Calculated properties

Tl2Mo6Te3S3 (P-62m), no spin by r²SCAN → mean atomic volume 24.4 Å³/atom
tetragonal lithium manganese dioxide (No. 141) by r²SCAN → mean atomic volume 9.2 Å³/atom; vs measured: volume 9.22 Å³/atom (diffraction)
MnP2O5F2 (C2) by r²SCAN+U → mean atomic volume 13.9 Å³/atom
MoCaNaN3 (No. 9) by PBE → mean atomic volume 16.3 Å³/atom
U4Si3 (No. 12) by r²SCAN → mean atomic volume 18.9 Å³/atom
P4S3Cl2 (No. 11) by r²SCAN+D4 → mean atomic volume 27.0 Å³/atom
RhGdSb (No. 62) by r²SCAN → mean atomic volume 21.6 Å³/atom
Be3O2F2 (No. 36) by r²SCAN → mean atomic volume 8.2 Å³/atom
trimanganese carbide (Mn3C) (No. 121) by r²SCAN → mean atomic volume 9.9 Å³/atom
cubic perovskite potassium magnesium hydride by PBE → mean atomic volume 13.0 Å³/atom; vs measured: volume 13.04 Å³/atom (diffraction)
B8 baria by r²SCAN+rVV10 → mean atomic volume 20.2 Å³/atom
BiAg2Cs (No. 141) by PBEsol → mean atomic volume 39.2 Å³/atom
SnSrN2 (No. 122) by PBE → mean atomic volume 17.5 Å³/atom
OsGaSr2O6 (No. 5) by r²SCAN+rVV10 → mean atomic volume 11.9 Å³/atom
HfRb2S3 (No. 12) by r²SCAN+rVV10 → mean atomic volume 32.9 Å³/atom
PtCo3Fe (No. 8) by r²SCAN → mean atomic volume 12.1 Å³/atom
HfSrF6 (No. 163) by HSE06 → mean atomic volume 19.0 Å³/atom; vs measured: HfSrF6 (P21/c): volume 15.94 Å³/atom (293 K, diffraction)
Fe4OS3 (No. 99) by r²SCAN+rVV10 → mean atomic volume 17.4 Å³/atom
trilithium phosphide (Li3P) (No. 160) by LAK → mean atomic volume 14.5 Å³/atom; vs measured: Li3P (P63/mmc): volume 14.63 Å³/atom (167 K, diffraction)
Bi9Cu2Pr7Ca2 (No. 147) by PBE → mean atomic volume 32.6 Å³/atom
Hf2GeO6 (No. 150) by HSE06 → mean atomic volume 11.3 Å³/atom
KCuHfTe3 (Cmcm) by r²SCAN+rVV10 → mean atomic volume 28.6 Å³/atom
Cu5Si2S7 (C2) by PBE → mean atomic volume 18.1 Å³/atom; vs measured: Cu5Si2S7 (Cc): volume 17.54 Å³/atom (diffraction)
CaPbMn2O6 (Pmn21) by r²SCAN+U → mean atomic volume 11.1 Å³/atom
ReNi4 (I4/m) by r²SCAN → mean atomic volume 11.2 Å³/atom
V3Li5Te7O30 (No. 1) by r²SCAN+U → mean atomic volume 12.4 Å³/atom
Fr2GeH6 (No. 225) by r²SCANh → mean atomic volume 18.8 Å³/atom
spinel cobalt orthogermanate by PBE → mean atomic volume 10.4 Å³/atom
Ag6KF3 (No. 166), no spin by r²SCAN → mean atomic volume 18.0 Å³/atom
Mo3Ni2K8O16 (No. 1) by r²SCAN+U → mean atomic volume 19.5 Å³/atom
Ni2Hg3Se2F6 (No. 164) by r²SCAN → mean atomic volume 18.3 Å³/atom
Ta3Mn8Al (P1) by r²SCAN → mean atomic volume 13.8 Å³/atom